Simulation summary

DFT-PBE run on TaVO5 (Pm) finished: cell length a = 3.839 Å, cell parameter along the b axis = 3.679 Å, c = 6.583 Å, density = 5.735 g/cm³, mean NN distance = 1.827 Å, conventional unit cell angle β = 103.7 deg
DFT-PBE run on Sc6InN7 (Immm), uniaxial strain ε = -4.5% along [010] finished: cell length a = 3.258 Å, cell parameter along the b axis = 4.342 Å, c = 22.77 Å, density = 4.976 g/cm³, mean NN distance = 2.171 Å, minimum first-shell distance around In = 2.171 Å
DFT-PBEsol run on Cu2ZnHfSe4 (I-4), uniaxial strain ε = +2% along [001] finished: cell length a = 5.575 Å, c = 11.57 Å, density = 6.345 g/cm³, mean NN distance = 2.424 Å, minimum first-shell distance around Se = 2.401 Å, longest center-to-vertex distance in the Se coordination polyhedron = 2.526 Å
DFT-PBEsol run on Si2GeO6 (C222), uniaxial strain ε = -2% along [100] finished: cell length a = 5.040 Å, cell parameter along the b axis = 9.076 Å, c = 5.732 Å, density = 2.848 g/cm³, mean NN distance = 1.628 Å, minimum first-shell distance around Si = 1.610 Å
DFT-PBE run on mercury telluride (P3221), under biaxial strain of -0.5% in the (0001) plane finished: cell length a = 4.720 Å, c = 10.43 Å, density = 8.125 g/cm³, mean NN distance = 2.740 Å, minimum first-shell distance around Hg = 2.740 Å, longest center-to-vertex distance in the Hg coordination polyhedron = 2.740 Å; vs measured: unstrained HgTe (zincblende, F-43m): density = 8.08 g/cm³
DFT-PBEsol run on Mg2AsO5 (Pnnm), uniaxial strain ε = -3% along [010] finished: cell length a = 8.279 Å, cell parameter along the b axis = 8.137 Å, c = 6.198 Å, density = 3.238 g/cm³, mean NN distance = 1.809 Å, minimum first-shell distance around As = 1.710 Å
DFT-PBEsol run on KNi2In9 (P6/mmm), under biaxial strain of -2% in the (11-20) plane finished: cell length a = 8.607 Å, c = 4.219 Å, density = 7.166 g/cm³, mean NN distance = 2.768 Å, minimum first-shell distance around K = 3.691 Å, longest center-to-vertex distance in the K coordination polyhedron = 4.426 Å; vs measured: unstrained KNi2In9 (P6/mmm): a = 8.791, c = 4.238 Å (293 K, diffraction)
DFT-PBEsol run on GaScAl2O6 (R3), under biaxial strain of -0.75% in the (0001) plane finished: cell length a = 4.948 Å, c = 13.43 Å, density = 4.630 g/cm³, mean NN distance = 1.905 Å, minimum first-shell distance around Al = 1.877 Å, longest center-to-vertex distance in the Al coordination polyhedron = 2.001 Å
DFT-PBEsol run on BaSrHf2O6 (P4/mmm), under biaxial strain of -0.8% in the (110) plane finished: cell length a = 4.120 Å, c = 8.183 Å, density = 8.105 g/cm³, mean NN distance = 2.213 Å, minimum first-shell distance around O = 2.020 Å, longest center-to-vertex distance in the O coordination polyhedron = 2.072 Å
PBE+U run on Li2MnTa2O7 (Cmcm) finished: cell length a = 18.33 Å, cell parameter along the b axis = 5.397 Å, c = 5.604 Å
DFT-PBE run on ScMn6Sn4Ge2 (P6/mmm) finished: cell length a = 5.308 Å, c = 8.605 Å, density = 7.865 g/cm³, mean NN distance = 2.621 Å
DFT-PBE run on Al4As3Sb (Cm), under biaxial strain of +1% in the (010) plane finished: cell length a = 13.87 Å, cell parameter along the b axis = 4.121 Å, c = 7.245 Å, density = 3.702 g/cm³, mean NN distance = 2.518 Å, minimum first-shell distance around As = 2.480 Å
DFT-PBE run on CsPbCl2I (Pmmm) finished: cell length a = 4.625 Å, cell parameter along the b axis = 5.623 Å, c = 16.37 Å, density = 4.195 g/cm³, mean NN distance = 3.165 Å
DFT-r2SCAN run on Pb3ZrTi2O9 (Pmm2), under biaxial strain of +2% in the (001) plane finished: cell length a = 4.059 Å, cell parameter along the b axis = 12.07 Å, c = 4.181 Å, density = 7.723 g/cm³, mean NN distance = 2.036 Å, minimum first-shell distance around Ti = 1.766 Å
DFT-PBE run on Zn6S5Te (P3m1) finished: cell length a = 3.931 Å, c = 19.36 Å, density = 4.359 g/cm³, mean NN distance = 2.379 Å
DFT-PBE run on Cs2O (R-3m) finished: cell length a = 4.264 Å, c = 22.43 Å, density = 3.976 g/cm³, mean NN distance = 2.893 Å; vs measured: a = 4.256, c = 18.99 Å (X-ray powder diffraction), density = 4.6 g/cm³ (anti-CdCl2 type, powder, directly observed, not X-ray density)
PBE+U run on FeTeO3F (P21/c) finished: cell length a = 5.154 Å, cell parameter along the b axis = 5.200 Å, c = 12.89 Å, conventional unit cell angle β = 105.6 deg; vs measured: a = 5.067, b = 5.055 Å (single crystal, single-crystal X-ray diffraction, on the paper's own axes)
DFT-PBEsol run on GaAl2P2As (Imm2) finished: cell length a = 3.916 Å, cell parameter along the b axis = 11.73 Å, c = 5.525 Å, density = 3.408 g/cm³, mean NN distance = 2.377 Å
DFT-PBEsol run on Sc6NiTe2 (P-62m), -2.4% uniaxial strain along [11-20] finished: cell length a = 7.709 Å, c = 3.706 Å, density = 5.176 g/cm³, mean NN distance = 2.778 Å, minimum first-shell distance around Ni = 2.572 Å, longest center-to-vertex distance in the Ni coordination polyhedron = 2.662 Å; vs measured: unstrained Sc6NiTe2 (P-62m): a = 7.741 Å (polycrystal, 295 K, powder X-ray diffraction)
DFT-PBEsol run on 1T-palladium ditelluride, under biaxial strain of +3.6% in the (0001) plane finished: cell length a = 4.184 Å, c = 4.856 Å, density = 8.155 g/cm³, mean NN distance = 2.732 Å, minimum first-shell distance around Pd = 2.732 Å, longest center-to-vertex distance in the Pd coordination polyhedron = 2.732 Å; vs measured: unstrained PdTe2 (Cd(OH)2 (C6) type, P-3m1): density = 8.3 g/cm³ (single crystal, X-ray density); unstrained PdTe2 (CdI2 type, P-3m1): a = 4.036, c = 5.13 Å (polycrystal)
DFT-PBE run on Mg5Zn2O7 (I4/mmm), uniaxial strain ε = -1.2% along [001] finished: cell length a = 3.036 Å, c = 29.53 Å, density = 4.443 g/cm³, mean NN distance = 2.102 Å, minimum first-shell distance around Mg = 2.082 Å, longest center-to-vertex distance in the Mg coordination polyhedron = 2.147 Å
PBE+D3(BJ) run on Sb2Se2Te (R-3m), under biaxial strain of +2% in the (0001) plane finished: cell length a = 4.191 Å, c = 27.95 Å, density = 6.199 g/cm³, mean NN distance = 2.899 Å, minimum first-shell distance around Te = 3.149 Å, longest center-to-vertex distance in the Te coordination polyhedron = 3.149 Å; vs measured: unstrained Sb2Se2Te (hexagonal, R-3m): a = 4.12, c = 29.5 Å (single crystal, approximate, end of single-phase solid solution range)
DFT-PBEsol run on K2Cd3Te4 (P-43m), at 1 GPa finished: cell length a = 6.949 Å, density = 4.582 g/cm³, mean NN distance = 2.977 Å; vs measured: K2Cd3Te4 (orthorhombic) at ambient pressure: density = 4.93 g/cm³ (193 K, calculated from X-ray cell)
DFT-PBEsol run on rutile-type nickel fluoride finished: cell length a = 4.637 Å, c = 3.043 Å, density = 4.908 g/cm³, mean NN distance = 1.984 Å; vs measured: a = 4.651, c = 3.084 Å (tetragonal), density = 4.72 g/cm³ (pycnometry in benzene)
DFT-PBE run on tetragonal BaTiO3 (P4mm) finished: cell length a = 3.996 Å, c = 4.227 Å, density = 5.736 g/cm³, mean NN distance = 2.093 Å, minimum first-shell distance around Ti = 1.815 Å, longest center-to-vertex distance in the Ti coordination polyhedron = 2.009 Å; vs measured: a = 3.99, c = 4.04 Å (tetragonal perovskite), density = 6.02 g/cm³ (tetragonal, calculated from crystal structure)
DFT-r2SCAN run on WReS4, two-dimensional structure, uniaxial strain εxx = +1%, x ∥ shortest lattice vector finished: cell length a = 3.269 Å, cell parameter along the b axis = 5.500 Å, mean NN distance = 2.388 Å, separation of the outermost nuclei along the surface normal = 3.121 Å, minimum first-shell distance around Re = 2.370 Å, longest center-to-vertex distance in the Re coordination polyhedron = 2.404 Å
DFT-r2SCAN run on TiSi (Cmmm) finished: cell length a = 3.651 Å, cell parameter along the b axis = 4.144 Å, c = 3.808 Å, density = 4.378 g/cm³, mean NN distance = 2.638 Å; vs measured: TiSi (Pnma): density = 4.21 g/cm³ (X-ray)
PBE+U run on AgFeGe2O6 (C222) finished: cell length a = 5.808 Å, cell parameter along the b axis = 9.982 Å, c = 5.900 Å
DFT-r2SCAN run on Au2In6Sn (P-3m1), -1.2% biaxial strain in the (0001) plane finished: cell length a = 4.643 Å, c = 24.55 Å, density = 8.707 g/cm³, mean NN distance = 2.883 Å, minimum first-shell distance around Sn = 2.986 Å, longest center-to-vertex distance in the Sn coordination polyhedron = 3.330 Å
PBE+D3(BJ) run on W2MoS5Se (Cm), -1% uniaxial strain along [010] finished: cell length a = 12.36 Å, cell parameter along the b axis = 3.146 Å, c = 9.551 Å, density = 7.343 g/cm³, mean NN distance = 2.413 Å, minimum first-shell distance around W = 2.396 Å
DFT-PBE run on GeSi3 (P2/m) finished: cell length a = 6.445 Å, cell parameter along the b axis = 3.908 Å, c = 6.750 Å, density = 3.064 g/cm³, mean NN distance = 2.378 Å, conventional unit cell angle β = 90.02 deg
r2SCAN+rVV10 run on GaBN2 (P-62m), at 2 GPa finished: cell length a = 4.918 Å, c = 6.154 Å, density = 4.195 g/cm³, mean NN distance = 1.556 Å, minimum first-shell distance around Ga = 1.769 Å, longest center-to-vertex distance in the Ga coordination polyhedron = 1.910 Å